First-principles data

* GaInY2O6 in P-6m2, +1% uniaxial deformation along [1-100]: PET-OMat-S+D3(BJ) (machine-learned potential) volume 13.5 Å³ per atom
* Zr2SrPbO6 in P4/mmm: DFT-LDA volume 13.9 Å³ per atom
* HfZrBa2O6 in P4/mmm: GGA-PBE volume 15.0 Å³ per atom
* SnZrCa2O6 in P4/mmm, under an applied pressure of 8 GPa: DFT-LDA volume 12.6 Å³ per atom
* niobium(IV) oxide in Pbcn: GGA-PBE volume 12.0 Å³ per atom [experiment: NbO2 (I41/a): volume = 11.69 Å³/atom (diffraction)]
* cobalt monoboride in Pnma: GGA-PBE volume 7.7 Å³ per atom [experiment: volume = 7.86 Å³/atom (diffraction)]
* SnRbCsF6 in P3m1: SevenNet-l3i5+D3(BJ) (machine-learned potential) volume 18.6 Å³ per atom
* lead(II) zirconate in P4mm: GGA-PBEsol volume 14.4 Å³ per atom [experiment: PbZrO3 (Pbam): volume = 14.25 Å³/atom (300 K, diffraction)]